Calculated properties

Na<sub>3</sub>TaNb<sub>2</sub>O<sub>9</sub> (P-3m1, no. 164), P = 15 GPa | GGA-PBE | cell parameter a 5.495 Å | c 6.729 Å | volumetric mass density 5.471 g/cm^3 | nearest-neighbor distance averaged over all atoms 2.101 Å | min. Na–1NN distance 2.740 Å | maximum first-shell Na–neighbour separation r<sub>max</sub> 2.756 Å
Ba<sub>2</sub>LaNbO<sub>6</sub> (C2/m, no. 12), -3.6% (001) biaxial strain | r²SCAN | computed bandgap 3.50 eV
rock-salt ZnO, -0.5% (001) biaxial strain | DFT-LDA | average volume per atom 9.3 Å³ per atom [experiment: unstrained ZnO (P63mc): volume = 11.90 Å³/atom (298 K, diffraction)]
AlSe (C2/m, no. 12) | r²SCAN+D3(BJ) (remark: doubtful) | average volume per atom 26.2 Å³ per atom
LaAlTa<sub>2</sub>O<sub>8</sub> (C2, no. 5), +1% (100) biaxial strain | r²SCAN | computed bandgap 3.91 eV
Y<sub>3</sub>Sc<sub>2</sub>Al<sub>2</sub>N<sub>7</sub> (R3m, no. 160), -0.5% (0001) biaxial strain | PET-OMat-S (machine-learned potential) | average volume per atom 11.9 Å³ per atom
Ge<sub>2</sub>Bi<sub>2</sub>Te<sub>5</sub> (R3m, no. 160), +2% (0001) biaxial strain | rev-vdW-DF2 | E(ε) − E(0) 5.244 meV atom⁻¹ | mean in-plane stress σ<sub>∥</sub> (positive = tensile) 1.311 GPa
CoNiTe<sub>2</sub> (P-3m1, no. 164), ε_[0001] = +1%, uniaxial | GGA-PBEsol | minimum optical phonon frequency ω<sub>min</sub> at the Γ point (imaginary modes negative) 97.84 1/cm